Si₃Ge₅ in Cm, ε_biax = +1% in the (001) plane by PBEsol -> volume per atom 22.1 Å^3/atom
Ca₂TiNbO₆ in P4/mmm by PBEsol -> volume per atom 12.0 Å^3/atom
alpha-quartz SiO₂ in P3₂21, ε_biax = +1.6% in the (0001) plane by PET-OMat-S (machine-learned potential) -> volume per atom 13.6 Å^3/atom [experiment: unstrained SiO2 (P3221): volume 12.54 Å³/atom (diffraction)]
HfNiSi₂ in Pmm2 by PBEsol -> volume per atom 14.5 Å^3/atom
Co₃TlN in Pm3̄m, ferromagnetic order by vdW-DF -> volume per atom 12.4 Å^3/atom
In₃AlP₄ in Cm by rVV10 -> volume per atom 25.1 Å^3/atom
Pb₂GeSiO₈ in Cmm2 by PBEsol -> volume per atom 11.2 Å^3/atom
γ-Si3N4 in Fd-3m, at 1.5 GPa by PBE -> volume per atom 8.4 Å^3/atom [experiment: Si3N4 (P63/m) at ambient pressure: volume 10.42 Å³/atom (diffraction)]
TiSeTe in P-3m1, -1% biaxial strain in the (0001) plane by PBE+D3(BJ) -> volume per atom 23.3 Å^3/atom
alpha-PbO2-type TiO₂, [001] axis strained uniaxially by +1.6% by PBE -> volume per atom 10.6 Å^3/atom [experiment: unstrained TiO2 (P42/mnm): volume 10.39 Å³/atom (300 K, diffraction)]
Sn3GeO8 in Immm, -0.75% uniaxial strain along [010] by PBE -> volume per atom 11.8 Å^3/atom
NbV in Cmmm, ε_biax = +2.4% in the (010) plane by PBE -> volume per atom 16.2 Å^3/atom
MoNb₄N₅ in Immm by PBEsol -> volume per atom 10.4 Å^3/atom
AgAl in Pmmn, +2.4% biaxial strain in the (010) plane by PET-MAD-S 1.6 (machine-learned potential) -> volume per atom 16.7 Å^3/atom [experiment: unstrained AgAl (R-3m): volume 17.18 Å³/atom (diffraction)]
MgMnSn₂H₆ in Amm2 by PBE -> volume per atom 12.1 Å^3/atom
orthorhombic TiNiSi in Pnma, +3% uniaxial strain along [010] by MACE-MPA-0 (machine-learned potential) -> volume per atom 13.4 Å^3/atom [experiment: unstrained TiNiSi (Pnma): volume 13.19 Å³/atom (diffraction)]
ZrNb₃Al₂C₂ in P3m1, at 6 GPa by MACE-MPA-0 (machine-learned potential) -> volume per atom 14.8 Å^3/atom
Na₃Li₂FeO₄ in Pmn2₁ by PBE+U -> volume per atom 12.2 Å^3/atom
In₃GaP₂As₂ in Amm2, at 0.5 GPa by CHGNet 0.3.0 (machine-learned potential) -> volume per atom 26.0 Å^3/atom
AlBN2 in P3m1, -3.6% biaxial strain in the (0001) plane by MACE-MPA-0 (machine-learned potential) -> volume per atom 7.8 Å^3/atom
GdScFe₄ in F4̄3m, at 6 GPa by MACE-MPA-0 (machine-learned potential) (remark: not the ground state) -> volume per atom 14.5 Å^3/atom
CuSn3O4 in P4mm by LDA -> volume per atom 15.7 Å^3/atom
Pb3HfNb2O9 in Cmmm by PBEsol -> volume per atom 13.4 Å^3/atom
Hf₂Zr₃S₁₀ in C2/m by SevenNet-l3i5 (machine-learned potential) -> volume per atom 19.7 Å^3/atom